Calculated properties

According to SevenNet-0 (machine-learned potential), monoclinic MnCo3Pt2Ni2 [C2/m] has a compression modulus of 182 GPa.
At the PBE+D3(BJ) level, trigonal SnGeS4 [P3m1] shows a compression modulus of 38 GPa.
At the SevenNet-0 (machine-learned potential) level, Cr3Fe4 [C2/m] shows a compression modulus of 130 GPa.
At the PET-OMAD-S (machine-learned potential) level, rhombohedral GaAlAsSb [R3m] shows a compression modulus of 54 GPa.
As measured, CaZrO3 (GdFeO3-type perovskite, Pnma) has a bulk modulus of 154 GPa (isothermal, from high-pressure compression). According to rigid-ion Morse (force field), orthorhombic CaZrO3 [Imma] has a compression modulus of 187 GPa.
Measurements on Ga2Te2Se (defect zincblende, aperiodic 2D vacancy structures, F-43m) find a bulk modulus of 38 GPa (powder, 300 K, high-pressure X-ray diffraction in diamond anvil cell). At the MACE-MPA-0 (machine-learned potential) level, monoclinic Ga2Te2Se [Cc] shows a compression modulus of 25 GPa.
According to DFT-PBEsol, cubic Al3GaSb4 [P-43m] has a compression modulus of 53 GPa.
At the DFT-PBE level, cubic Si4Ge3C [P-43m] shows a compression modulus of 92 GPa.